Task: estimate the PBE result for copper aluminum chromium sulfide (CuAlCr<sub>4</sub>S<sub>8</sub>) in F-43m (+1% equibiaxial strain in (111)).
Answer: largest single-site spin moment (m<sub>max</sub>) 2.910 μB, strain energy E<sub>s</sub> 1.696 meV/atom and average in-plane stress (tensile positive) 1.652 GPa
Measurements on unstrained CuAlCr4S8 (F-43m) find an ordered moment of 2.2 μB (for Cr, 2 K, powder neutron diffraction).

Q: What does r²SCAN give for Sr<sub>2</sub>CrSO<sub>6</sub> in I4/m?
A: The largest single-site spin moment (m<sub>max</sub>) is 3.650 μB.